Computed values

In experiments on unstrained Ga2O3 (β, C2/m), the smallest direct gap is 4.9 eV (ARPES). With PBE0@PBE, we obtain for Ga2O3 (gallium oxide) [R-3] (+2.4% uniaxial strain along [0001]) a theoretical smallest direct gap of 5.237 eV.
In experiments on GaP0.5As0.5 (alloy, F-43m), the smallest direct gap is 2.04 eV (polycrystal, 1e+17 carriers per cm³, 300 K, electroreflectance). With GW (G0W0@PBEsol), we obtain for Ga2PAs [P3m1] (+3% shear strain between [11-20] and [1-100]) a theoretical smallest direct gap of 1.391 eV.
Experiment gives Al0.5In0.5N (alloy, wurtzite, P63mc) an optical gap of 2.56 eV (film, sputtered on sapphire, degenerate n-type 10^20-10^21 cm-3, Burstein-Moss shifted). Calculations on InAlN2 [P3m1] with GLLB-SC yield a theoretical smallest direct gap of 1.456 eV.
With HSE06@PBE, we obtain for Lu3TaO7 [Cmmm] a theoretical smallest direct gap of 4.915 eV.
Experiment gives Ga0.5In0.5As (alloy, F-43m) a band gap of 0.72 eV (polycrystal, 300 K, direct, n = 5e16 to 2.5e18 cm-3, photoconductivity). Calculations on CuAu-type InGaAs2 (at 4.5 GPa) with AM05 yield a theoretical smallest direct gap of 0.248 eV.
With LDA, we obtain for In2TeSe [R3m] (remark: doubtful: the gap is so narrow that the bands may be crossed or inverted) a theoretical smallest direct gap of 0.207 eV.
Measurements on MgGeN2 (Pna21) find a band gap of 4.28 eV (film, optical transmittance). With PBE+D3, we obtain for MgGeN2 [P3m1] (+1.6% uniaxial strain along [0001], other dimensions held) (remark: doubtful: the gap is so narrow that the bands may be crossed or inverted) a theoretical smallest direct gap of 0.134 eV.
Calculations on InGaAl2S6 [R3] with mBJ yield a theoretical smallest direct gap of 2.543 eV.
Calculations on Ba2ZrTiO6 [Fm-3m] with PBE yield a theoretical smallest direct gap of 2.416 eV.
Experimentally, In5P3As2 (alloy, F-43m) has a band gap of 0.93 eV (film, 4 K, photoluminescence). Calculations on In5P3As2 [Cm] (-0.5% uniaxial strain along [001]) with r²SCAN yield a theoretical smallest direct gap of 0.635 eV.
With rSCAN, we obtain for half-Heusler ZrCoBi a theoretical smallest direct gap of 1.929 eV.
With PBE0@PBE, we obtain for elpasolite CLLB [Fm-3m] (remark: doubtful: the result may have an error that comes from the set-up or the analysis) a theoretical smallest direct gap of 8.119 eV.
Calculations on Al2GaP3 [Cc] (+3% biaxial strain in the (001) plane, other dimensions held) with AM05 yield a theoretical smallest direct gap of 1.681 eV.
Experiment gives unstrained SrTiO3 (cubic perovskite, Pm-3m) a smallest direct gap of 3.77 eV (single crystal, 300 K, spectroscopic ellipsometry). With HSE06, we obtain for cubic strontium titanate [Pm-3m] (-1% biaxial strain in the (001) plane) a theoretical smallest direct gap of 3.569 eV.
With GW (G0W0@PBE), we obtain for In3BN4 [P3m1] a theoretical smallest direct gap of 0.503 eV.
Calculations on W4Se7Te [P3m1] (-1.5% biaxial strain in the (0001) plane) with PBE0@PBE yield a theoretical smallest direct gap of 2.400 eV.
When InSb (cubic, F-43m) is measured, the band gap is 0.18 eV (300 K). Calculations on wurtzite InSb [P63mc] with r2SCANh yield a theoretical smallest direct gap of 0.164 eV.
With GW (G0W0@PBE), we obtain for MoSeTe [P-6m2] (-3% biaxial strain in the (0001) plane) a theoretical smallest direct gap of 1.120 eV.
Calculations on P2TeO8 [Pnnm] (started as Pnnm) with HSE06@PBE yield a theoretical smallest direct gap of 1.589 eV.
With rVV10, we obtain for Ti2N2O [Cmc21] a theoretical smallest direct gap of 2.113 eV.
Calculations on HfGeO4 [Cmmm] (-1.6% biaxial strain in the (010) plane) with PBE yield a theoretical smallest direct gap of 1.935 eV.
With PBE, we obtain for Al4As3Sb [R3m] (at 2 GPa) a theoretical smallest direct gap of 0.737 eV.
Calculations on Ca2BiTaO6 [Pmm2] with HSE06 yield a theoretical smallest direct gap of 3.006 eV.
Calculations on PtBrCl [Cc] (+1.5% biaxial strain in the (010) plane) with LDA (VWN) yield a theoretical smallest direct gap of 1.039 eV.
With HSE06@PBE, we obtain for NaP2BiSe6 [P21] (+0.5% biaxial strain in the (001) plane) a theoretical smallest direct gap of 2.601 eV.
Experimentally, unstrained Nb2O5 (orthorhombic T-phase, Pbam) has a band gap of 3.42 eV (powder, UV-vis spectroscopy). Calculations on Nb2O5 (niobium pentoxide) [Cmmm] (+1.6% uniaxial strain along [100], other dimensions held) with HSE06@PBE yield a theoretical smallest direct gap of 4.030 eV.
Calculations on MgPbO2 [P4/nmm] with LDA yield a theoretical smallest direct gap of 1.684 eV.
Calculations on MgHgSe2 [R3m] with r2SCAN0 yield a theoretical smallest direct gap of 2.092 eV.
With HSE06@PBE, we obtain for Cs2ClBr [R-3m] a theoretical smallest direct gap of 5.772 eV.
Calculations on NaTlSb2Se4 [C2/m] (+2% uniaxial strain along [001]) with HSE06@PBE yield a theoretical smallest direct gap of 0.973 eV.
Calculations on SnSi5C6 [P3m1] (-2.4% biaxial strain in the (0001) plane, other dimensions held) with PBEsol yield a theoretical smallest direct gap of 2.210 eV.
Calculations on TiGe2O6 [C222] (at 7.5 GPa) with PBEsol yield a theoretical smallest direct gap of 4.315 eV.